{"compound": "PtCa2N2", "space_group": "I4/mmm", "method": "r2SCAN+rVV10", "largest atomic moment [μB]": 0.51, "magnetisation [T]": 0.00, "lead of parallel spins over the best other order [meV per magnetic atom]": -122}
{"compound": "Ca3SiO", "space_group": "Pnma", "system": "interstitial N", "method": "a hydrogen-like model (on r2SCAN's band mass)", "remark": "a hydrogen-like estimate", "defect's acceptor level, above the valence-band top [eV]": 0.00, "defect's deepest level, from the nearer band edge [eV]": 0.00}
{"compound": "V3Ca7N9", "space_group": "P2_1/m", "system": "(1 0 1) surface plane", "method": "r2SCAN", "surface energy [J/m2]": 0.91}
{"compound": "ScAl2Ge", "space_group": "P4/mmm", "method": "r2SCAN+rVV10", "formation energy [eV/atom]": -0.42}
{"compound": "GaRu4Zr3", "space_group": "P4/mmm", "method": "PBEsol", "shear modulus [GPa]": 90, "Young's modulus [GPa]": 235}
{"compound": "OsLaGe3", "space_group": "I4mm", "method": "PBEsol", "density [g/cm³]": 9.22, "energy above competing phases [meV/atom]": -51, "states at Fermi level [per eV per atom]": 0.40}
{"compound": "Ag6Y5Ca", "space_group": "Cmmm", "system": "(0 1 0) surface plane, sites: 1", "method": "the study of adsorption in the RPA (on RPBE's orbitals and r2SCAN's structures)", "adsorption energy of H2O in the RPA [eV]": -0.86, "adsorption energy of NH3 in the RPA [eV]": -1.01, "adsorption energy of H2O less that of NH3 in the RPA [eV]": 0.15}
{"compound": "Pt3NbTa2", "space_group": "Pmma", "method": "r2SCAN", "magnetic moment [μB/atom]": 0.00}
{"compound": "ordered Ge0.1875Si0.8125", "space_group": "P1", "system": "H_i defect", "method": "r2SCAN", "volume that one added H atom takes up [Å³]": 8.0, "change of the cell's net moment with one H atom added [μB]": 0.00}
{"compound": "ZnMg2Se2S", "space_group": "Cmc2_1", "method": "G0W0@r2SCAN (with r2SCAN's spin-orbit coupling added)", "calculated least direct gap by G0W0 with spin-orbit coupling [eV]": 4.24, "calculated excess of the least direct gap over the band gap by G0W0 with spin-orbit coupling [eV]": 0.00}
{"compound": "Ga5Rh", "space_group": "I4/mcm", "method": "r2SCAN", "density [g/cm³]": 7.49, "energy above competing phases [meV/atom]": 1, "cohesive energy [eV/atom]": 3.59, "states at Fermi level [per eV per atom]": 0.37}
{"compound": "Zn3N2", "space_group": "Ia-3", "system": "no spin", "method": "r2SCAN", "volume [Å³/atom]": 11.5}
{"compound": "GaLaOSe2", "space_group": "Pca2_1", "method": "QSGW", "least direct gap by QSGW [eV]": 3.42}
{"compound": "RaCa6O17P4", "space_group": "R-3m", "method": "r2SCAN", "density [g/cm³]": 3.90, "cohesive energy [eV/atom]": 5.85}
{"compound": "lime (CaO)", "system": "spin-unpolarized", "method": "r2SCAN", "volume [Å³/atom]": 13.8, "measured": "CaO (Fm-3m): volume = 13.95 Å³/atom (298 K, diffraction)"}
{"compound": "CaTm2Ge4O12", "space_group": "P4/nbm", "method": "HSE06", "formation energy [eV/atom]": -2.47}